Calculated properties

Measurements on GeO2 (P42/mnm) find a bulk modulus of 265 GPa (rutile type, K' fixed at 4, high-pressure X-ray diffraction). tetragonal germanium(IV) oxide was studied in SCAN, Reuss's bound, as under hydrostatic pressure, where its incompressibility equals 237 GPa. chalcopyrite cadmium tin diarsenide was studied in BEEF-vdW, where its incompressibility equals 44 GPa. Measurements on GaAs (F-43m) find a bulk modulus of 74.7 GPa. GaAs (gallium monoarsenide) was studied in optB88-vdW, where its incompressibility equals 61 GPa. Experiment gives Ti2SnC (P63/mmc) a bulk modulus of 152 GPa (211 MAX phase, hexagonal, powder, 300 K, high-pressure synchrotron XRD in DAC). titanium tin carbide MAX phase was studied in PET-OMAD, Reuss's bound at 300 K, on a structure that the potential relaxed and DFT didn't, where its incompressibility equals 131 GPa.